Computed values

Q: What does MACE-MPA-0 (machine-learned potential) give for Rb2KNbO8 (I-42m)?
A: The min. optical phonon freq. at Γ (imag. as negative) is 46.80 cm⁻¹.

Q: What does DFT-PBEsol give for tetragonal Al5CuMoTa (P4/mmm) (-1% (001) biaxial strain)?
A: The mean density of states in a window of roughly ±0.2 eV centred on E_F is 0.376 states/eV per atom, the energy relative to the unstrained structure is 3.224 meV per atom and the average in-plane normal stress (+ tensile, − compressive) is -3.593 GPa.

Q: What does PBE+D3(BJ) give for hexagonal Hg3AsSe4I (P6_3mc) (applied [1-100]–[11-20] shear of +3.38%)?
A: The energy relative to the unstrained structure is 1.951 meV per atom and the shear stress τ is 0.649 GPa.

Task: estimate the PET-OMat-S (machine-learned potential) result for orthorhombic Sn2CSi5 (Cmm2).
Answer: atomic volume 20.7 Å³/atom

Q: What does DFT-PBEsol give for rhombohedral MoTiNa2O6 (R3) (+3% equibiaxial strain in (0001), other strain components zero) (remark: doubtful)?
A: The hole effective mass m_h* harmonically averaged over directions is 4.718 m_0.

Task: estimate the DFT-r2SCAN result for simple cubic elemental tin (starting from the Pm-3m structure).
Answer: unit-cell parameter a 3.058 Å, volumetric mass density 6.893 g/cm³, ⟨d_NN⟩ 3.058 Å and shortest Sn nearest-neighbor distance 3.058 Å
When Sn (white tin, I41/amd) is measured, the density is 7.3 g/cm³ (293 K).

Task: estimate the DFT-PBEsol result for PbSnHfTiO6 (F-43m).
Answer: electron effective mass 0.25 m_0

Q: What does r2SCAN+rVV10 give for rock-salt chromium(III) nitride (Fm-3m) (remark: not the ground state)?
A: The net magnetic moment μ is 1.46 Bohr magnetons per atom.

Task: estimate the DFT-PBEsol result for orthorhombic ditantalum pentoxide (Pmmn) (-0.5% (100) biaxial strain).
Answer: calculated energy gap 2.10 eV
When unstrained Ta2O5 (phase not stated) is measured, the band gap is 4.0 eV (approximate).

Q: What does DFT-r2SCAN give for NiAs-type PtSb (P6_3/mmc)?
A: The atomic volume is 20.9 Å³/atom.
As measured, PtSb (P63/mmc) has a volume of 20.10 Å³/atom (diffraction).

Q: What does DFT-PBE give for tetragonal ordered Sn0.5Ge0.5O2 (P-42_1m)?
A: The E_form is -1.59 eV/atom.

Task: estimate the PET-OMat-S+D3(BJ) (machine-learned potential) result for alpha-Si3N4 (P31c).
Answer: E_form -1.28 eV/atom
Experimentally, it has a formation enthalpy of -850.9 kJ/mol, or -1.26 eV/atom (α).